First-principles data

Sm4O4Se3 (Amm2, no. 38); G0W0 from r²SCAN (remark: 4f levels left out); calculated G₀W₀ gap: 2.46 eV [lab value: band gap = 1.9 eV (diffuse reflectance)]
indium aluminum phosphide (In7AlP8) (F-43m, no. 216); G0W0 from r²SCAN; calculated G₀W₀ gap: 1.75 eV
Cs3Bi2I6Cl3 (P-3m1, no. 164); G0W0 from r²SCAN; calculated G₀W₀ gap: 3.44 eV [lab value: optical gap = 2.07 eV]
rubidium platinum telluride (Rb2PtTe2) (Immm, no. 71); G0W0 from r²SCAN; calculated G₀W₀ gap: 2.10 eV